Simulation summary

tetragonal LiFe2P2 (P-4m2, No. 115) | r²SCAN | cell volume per atom 17.3 Å³/atom
monoclinic B2O3 (C2, No. 5) | GGA-PBE | cell volume per atom 28.5 Å³/atom [observed: B2O3 (P3121): volume 9.05 Å³/atom (diffraction)]
spinel HgCr2Se4 | r2SCAN+rVV10 | cell volume per atom 22.3 Å³/atom
GeI (P-3m1) | r2SCAN+rVV10 | cell volume per atom 33.6 Å³/atom